Simulation summary

Within PET-OMat-S (machine-learned potential), Cl1 Fe2 N1 in P3m1 is found to have a modulus of rigidity (Hill average) of 34.09 GPa, a polycrystalline Young's modulus (Hill) of 87.79 GPa, a single-crystal elastic constant C11 of 151.2 GPa, a single-crystal elastic constant C12 of 90.81 GPa, a single-crystal elastic constant C13 of 23.75 GPa and a single-crystal elastic constant C33 of 90.52 GPa. Cu2PbZrTe4 in Pm was studied in PBEsol, where its average volume per atom equals 26.4 Å³/atom. Co2 Ge1 Ni2 Si3 in Pm (+2.4% biaxial strain in the (001) plane) was studied in PBE, where its computed E_g equals 0.00 eV. Within PBE, Al2 As1 Ga2 P3 in Amm2 (-2.4% uniaxial strain along [010]) is found to have a maximum distance from Al to its first-shell neighbors of 2.438 angstrom and a mean transverse normal strain of 0.558 %. Nb1 Ta1 W2 in C2/m (C2/m order with 44% unlike pairs) was studied in PBE, where its DOS within ~0.4 eV of E_F equals 0.720 states/eV per atom and its relative energy vs. P2/m ordering equals -1.983 meV atom⁻¹. NiFe in C2/m (+3% uniaxial strain along [010], other dimensions held) was studied in PW91, where its DOS within ~0.2 eV of E_F equals 0.986 states/eV per atom, its Fermi velocity averaged over the Fermi surface equals 2.594 10⁵ m/s, its near-E_F spin polarization equals -66.07 % and its maximum site-projected spin moment equals 2.604 Bohr magnetons. As measured, unstrained NiFe (alloy, Fm-3m) has an ordered moment of 2.6 μB (for Fe, neutron diffuse scattering). Within PBEsol, Ir1 Nb1 Si2 in P2₁/m (at 6 GPa) is found to have an a of 4.561 angstrom, a lattice parameter b of 4.051 angstrom, a c-axis length of 6.077 angstrom, a crystal density of 10.24 g/cc, a mean nearest-neighbour distance of 2.426 angstrom and a mean Ir-site bond distance (CN = 6) of 2.479 angstrom. Within r2SCAN, Hf2 K1 La1 S6 in P4/mmm is found to have a hole effective mass (harmonic mean over directions) of 0.720 m₀.